Calculated properties

When CdSb₂O₆ (space group No. 162) is calculated with r2SCAN meta-GGA, the electron density of states mass is 0.27 m_e, the effective density of conduction states at 300 K is 3.5e+18 per cm³, the distance to the next conduction band is 4.05 eV, the hole mass is 4.4 m_e, the hole density of states mass is 13 m_e and the effective density of valence states at 300 K is 1.1e+21 per cm³.

We ran HSE06 hybrid DFT on chromium niobate (CrNbO₄) (space group No. 12) and found that its calculated band gap is 4.28 eV. Experimentally, CrNbO4 (alloy, P42/mnm) has a band gap of 2.39 eV (UV-vis diffuse reflectance).

When K₃Pu₃TeS₈ (space group No. 166) is calculated with HSE06 hybrid DFT, the calculated least direct gap is 2.17 eV.

We ran r2SCAN meta-GGA on VCo5Ga2 (space group I4/mmm) and found that its absorption of a small sphere in water (400 to 700 nm) is 10 μm²/μm³ and its absorption of a small sphere in water (700 to 1350 nm) is 3.4 μm²/μm³.